| Formula | Space group | Case | Functional | Remark | Result | experiment |
|---|---|---|---|---|---|---|
| HfTiC | R3m | - | r²SCAN | - | ab-plane electron-phonon resistivity at 300 K 28.40 μΩ cm; c-axis ρe-ph at 300 K 52.62 μΩ cm; λe-ph 0.443; electronic MFP λe (T = 300 K) 4.326 nm | - |
| clausthalite (PbSe) | - | +1.2% uniaxial strain along [001] | PBEsol | - | lowest zone-center optical phonon frequency (negative if imaginary) 28.64 cm^-1; mean phonon thermal conductivity κph at a temperature of 300 K 1.572 W m-1 K-1; κph(300 K) perpendicular to the c axis 1.572 W m-1 K-1; κL,c(300 K) 1.574 W m-1 K-1; directionally averaged lattice thermal conductivity at 300 K without isotope scattering 1.579 W m-1 K-1 | unstrained PbSe (Fm-3m): thermal conductivity = 1.6 W/(m K) (300 K, experimental lattice conductivity quoted from El-Sharkawy 1983), thermal conductivity = 1.7 W/(m K) (lattice part, approximate); unstrained PbSe (cubic, Fm-3m): thermal conductivity = 1.7 W/(m K) (single crystal, 300 K) |
| cubic Mg2Si | - | -3% uniaxial strain along [001] | HSE06 | doubtful: the step to a band edge, which was taken from another method's bands, may not hold here | theoretical minimum direct band gap 2.604 eV | unstrained Mg2Si (Fm-3m): smallest direct gap = 2.17 eV |
| hexagonal close-packed Zr | - | - | PBEsol | - | ρλ perpendicular to the c-axis 14.84 10⁻¹⁶ Ω m²; product of resistivity and electron mean free path along the c direction 9.336 10⁻¹⁶ Ω m² | - |
| In2ScN3 | P-3m1 | - | GW (G₀W₀@PBEsol) | - | theoretical energy band gap 1.90 eV | - |
| B4AsN3 | P-43m | - | PBEsol | - | harmonic mean of the directional hole effective masses 0.377 mₑ; shear modulus (VRH average) 236.7 GPa; E_VRH 549.4 GPa; highest phonon frequency at q = 0 for the cell used in the calculation 1139 cm^-1; E_mix (ref. BN and BAs, both F-43m) 671.8 meV per atom; isotropic Poisson ratio (VRH) 0.160 | - |
| Al2ScInN4 | P4mm | - | PBEsol | doubtful | average high-frequency dielectric constant 8.610; static refractive index n(0) averaged over directions 2.934 | - |
| AlBAs2 | P-4m2 | - | GW (G₀W₀@PBE) | - | theoretical energy band gap 1.23 eV | - |
| ScAuSn | P6_3/mmc | on the lattice of LiAuSn | r²SCAN | - | DOS within ~0.2 eV of EF 0.766 states/eV per atom | - |
| InAl2N3 | P3m1 | on the lattice of GaAl2N3 | PBEsol | - | mean nearest-neighbour (NN) spacing 1.853 angstrom; mean bond length between the In site and its 4 nearest neighbours 2.030 angstrom | - |
| fluorite-type PtGa2 | Fm-3m | - | PET-OMAD-S (machine-learned potential) | - | shear modulus (VRH average) 27.67 GPa; E_VRH 77.27 GPa; c11 147.5 GPa; c12 112.1 GPa; c44 37.31 GPa; isotropic Poisson ratio (VRH) 0.396 | - |
| zinc-blende ZnS | F-43m | +1.5% biaxial strain in the (001) plane | PET-OMat-S (machine-learned potential) | - | volume per atom 20.5 Å³/atom | unstrained ZnS (F-43m): volume = 19.09 Å³/atom (diffraction) |
| B1 KI | - | at 2 GPa | PBEsol | - | isotropic Poisson ratio (VRH) 0.342 | KI (Fm-3m) at ambient pressure: Poisson's ratio = 0.3 |
| VTaNbC3 | I4mm | - | PBEsol | - | volume per atom 10.4 Å³/atom | - |
| rock-salt CaS | Fm-3m | -0.8% biaxial strain in the (111) plane | r²SCAN | - | volume per atom 23.0 Å³/atom | unstrained CaS (Fm-3m): volume = 23.03 Å³/atom (diffraction) |
| InGaAlN3 | P3m1 | -2.4% biaxial strain in the (0001) plane | PBEsol | - | bulk modulus B0 195 GPa | - |
| B4PN3 | Cm | - | PBEsol | - | volume per atom 7.3 Å³/atom | - |
| beta-brass (CuZn) | Pm-3m | - | PBEsol | - | bulk resistivity at room temperature 4.4 μΩ cm | resistivity = 5 μΩ cm |
| BaIr2P2 | I4/mmm | - | SCAN | - | DOS within ~0.2 eV of EF 0.478 states/eV per atom | - |
| L10 PtZn | P4/mmm | at 5 GPa | LDA | without LO-TO splitting | ω_max(Γ) 223 cm^-1 | - |
| A15 Mo3Si | - | - | PBEsol | - | D_calc 9.131 g/cm^3; mean nearest-neighbour (NN) spacing 2.503 angstrom; lattice constant a 4.862 angstrom; mean bond length between the Mo site and its 14 nearest neighbours 2.825 angstrom | density = 8.97 g/cm³ (A15, X-ray), a = 4.89 Å |
| ScInN2 | R3m | - | PW91 | - | harmonic mean of the directional hole effective masses 0.931 mₑ | - |
| NiAs-type NiBi | P6_3/mmc | - | PBEsol | - | c13 83.59 GPa; c33 156.8 GPa; c44 55.86 GPa; isotropic Poisson ratio (VRH) 0.317; speed of sound (longitudinal, polycrystalline) 3.736 km/s; polycrystalline transverse sound velocity 1.933 km/s | - |
| YC2 | P6/mmm | - | PBEsol | - | volume per atom 9.7 Å³/atom | YC2 (I4/mmm): volume = 13.95 Å³/atom (diffraction) |
| δ-TiH2 | Fm-3m | - | PBE | - | lowest zone-center optical phonon frequency (negative if imaginary) 1113 cm^-1 | - |
| HfZr2CN2 | P3m1 | - | PBE | - | volume per atom 12.3 Å³/atom | - |
| D022 NbAl3 | - | - | PBE | - | volume per atom 16.0 Å³/atom | - |
| Zn2HgSeTe2 | I-4m2 | - | PBE+D3 | - | E_form -0.45 eV atom⁻¹ | - |
| layered alpha-LiAlO2 | - | +0.8% biaxial strain in the (11-20) plane | MACE-MPA-0 (machine-learned potential) | - | E_strain 1.164 meV per atom; mean in-plane stress σ∥ (positive = tensile) 2.760 GPa | - |
| rock-salt CsF | Fm-3m | - | PBEsol | - | lattice constant a 5.957 angstrom; D_calc 4.773 g/cm^3; mean nearest-neighbour (NN) spacing 2.979 angstrom | a = 6.014 Å (NaCl structure, 298 K), density = 4.64 g/cm³ (single crystal) |
| hcp Sc | P6_3/mmc | - | PW91 | - | DOS within ~0.2 eV of EF 2.056 states/eV per atom; average band velocity magnitude at EF 2.242 10⁵ m/s | - |
| WC-type ZrTe | - | - | PET-OMat-S (machine-learned potential) | - | volume per atom 24.2 Å³/atom | volume = 23.63 Å³/atom (diffraction) |